Computed values

GaGeMn (I4/mmm, tetragonal) was studied in DFT (r2SCAN), where its energy of formation equals -0.11 eV per atom.
BaMnNa₂O₈P₂ (P3̄m1, trigonal) was studied in hybrid DFT (HSE06), where its sizes of the largest moments within atomic spheres (Mn) equals 4.27 μB.
Within r²SCAN+rVV10, gamma′-gallium selenide is found to have a shear modulus of 20.0 GPa, a Young's modulus of 49.5 GPa, a Poisson ratio of 0.24, a density of 5.02 g/cm³, a hydrostatic bulk modulus of 26.9 GPa and a universal anisotropy index of 2.7. When GaSe (P-6m2) is measured, the bulk modulus is 34 GPa (give or take 2, by compression). When GaSe (hexagonal, layered) is measured, the density is 5.03 g/cm³.
Al₅Ti₆W (Cmmm, orthorhombic) was studied in DFT (r2SCAN), where its computed band gap equals 0.00 eV.
Within DFT (r2SCAN), La₂MgZn₂ (P4/mbm, tetragonal) is found to have a states at the Fermi level per eV per atom of its element (La 5d) of 1.43, a states at the Fermi level per eV per atom of its element (La 4f) of 0.11 and a states at the Fermi level per eV per atom of its element (Zn 3d) of 0.012.
C₂SbSc₄Zn (P6̄m2, hexagonal) was studied in DFT (r2SCAN), where its absorption of a small sphere in water (400 to 700 nm) equals 20 μm²/μm³ and its absorption of a small sphere in water (700 to 1350 nm) equals 6.4 μm²/μm³.
Within DFT (r2SCAN), Ti2CuZn5 (I4/mmm) is found to have a permittivity at 633 nm (ε1) of 4.0 and a permittivity at 633 nm (ε2) of 20.
GaNi₅Pt₆ (Cmmm, orthorhombic) was studied in DFT (r2SCAN), where its states at the Fermi level per eV per atom of its element (Ni 3d) equals 1.21, its states at the Fermi level per eV per atom of its element (Pt 5d) equals 0.51, its states at the Fermi level per eV per atom of its element (Ga 4s) equals 0.082 and its states at the Fermi level per eV per atom of its element (Ga 4p) equals 0.17.
Within r²SCAN+U, NiCo3F8 (P1) is found to have an electrons per atom (filled shells, Ni 3d) of 8.1, a band centre from the valence band top (filled shells, Ni 3d) of -2.86 eV, an electrons per atom (filled shells, Co 3d) of 7.1, a band centre from the valence band top (filled shells, Co 3d) of -2.31 eV, an electrons per atom (filled shells, F 2p) of 5.7 and a band centre from the valence band top (filled shells, F 2p) of -4.14 eV.
SbICl8 (P41) was studied in r²SCAN+rVV10, where its energy of formation equals -0.69 eV per atom.
BNi₆Sc₂ (R3̄m, rhombohedral) was studied in DFT (r2SCAN), where its computed band gap equals 0.00 eV.
Within DFT (r2SCAN), Cu₅GePt₂ (Pbam, orthorhombic) is found to have a field gradient Vzz (Ge) of 7.20 ×10²¹ V/m², a field gradient's asymmetry (Ge) of 0.16, a quadrupole coupling size (Ge) of 34.1 MHz and a highest NQR line (Ge) of 5.68 MHz.